* tetragonal Rh₂CoFe₅ (No. 139): DFT (LDA) DOS within ~0.4 eV of E_F 0.963 states/eV per atom, spin polarization near the Fermi level -39.92 %, isotropic shear modulus μ (Hill approximation) 98.58 GPa, Young's modulus E in the Hill approximation 258.8 GPa, largest normal-mode wavenumber at the simulation cell's Brillouin-zone center 335.0 cm⁻¹, maximum site-projected spin moment 2.819 μ_B
* Hf2TaS3Se3 (P3m1): optB88-vdW DOS within ~0.4 eV of E_F 0.278 states/eV per atom
* hexagonal InPdU (No. 189): optPBE-vdW DOS within ~0.4 eV of E_F 1.998 states/eV per atom, spin polarization near the Fermi level 69.40 %, maximum site-projected spin moment 2.211 μ_B [experimental value: ordered moment = 1.5 μB (for U)]
* monoclinic Lu₃YSi₄ (No. 8): DFT-r2SCAN DOS within ~0.4 eV of E_F 0.442 states/eV per atom, isotropic shear modulus μ (Hill approximation) 73.16 GPa, Young's modulus E in the Hill approximation 176.2 GPa, excess enthalpy over a mechanical mixture of Cmcm YSi and Cmcm LuSi 7.663 meV/atom, VRH Poisson's ratio 0.204, polycrystalline P-wave velocity 5.151 km/s
* orthorhombic MoWTi₂S₈ (No. 25): DFT (LDA) DOS within ~0.4 eV of E_F 0.575 states/eV per atom
* rhombohedral Ti₇C₂N₅ (No. 166), phosphorus-on-nitrogen substitution (site 3 of 3), 20% P doping: WC DOS within ~0.4 eV of E_F 0.419 states/eV per atom
* monoclinic Pd₅S₂ (No. 15): DFT-r2SCAN DOS within ~0.4 eV of E_F 0.564 states/eV per atom
* B2 PdCu (Pm-3m): r2SCAN+SOC DOS within ~0.4 eV of E_F 0.967 states/eV per atom
* orthorhombic Al₂V₆C (No. 71): AM05 DOS within ~0.4 eV of E_F 0.766 states/eV per atom
* TaW3Se6Te2 (Pmm2), Bi substituting for W (site 2 of 3), 1 in 6: DFT-HSE06 DOS within ~0.4 eV of E_F 0.300 states/eV per atom
* monoclinic GaBaP₂O₈ (No. 12): vdW-DF2 DOS within ~0.4 eV of E_F 0.706 states/eV per atom
* tetragonal SnZnTi₂ (No. 123), antimony-on-tin substitution, site fraction 1/8: DFT-PBEsol DOS within ~0.4 eV of E_F 0.779 states/eV per atom
* cubic TaO (No. 221), molybdenum-on-tantalum substitution, site fraction 1/12: DFT-r2SCAN DOS within ~0.4 eV of E_F 0.255 states/eV per atom, spin polarization near the Fermi level -5.05 %, net spin magnetic moment per cell 1.008 μ_B, maximum site-projected spin moment 0.735 μ_B
* rhombohedral Ga₈ZnNi₆ (No. 148), neutral gallium vacancy (6-fold site), simulation box of 30 atoms: SCAN+rVV10 DOS within ~0.4 eV of E_F 0.404 states/eV per atom
* Sn2GeSi11 (P1): DFT-PBEsol DOS within ~0.4 eV of E_F 0.156 states/eV per atom
* AuCd-type IrMo: rMS-RPBEl DOS within ~0.4 eV of E_F 0.697 states/eV per atom